Simulation summary

orthorhombic AgCNS (Pnnm), uniaxial strain ∥ [001]: +1%
functional: PBEsol
volume: 19.7 Å³/atom
measured: unstrained AgCNS (Pnnm): volume = 20.16 Å³/atom (diffraction)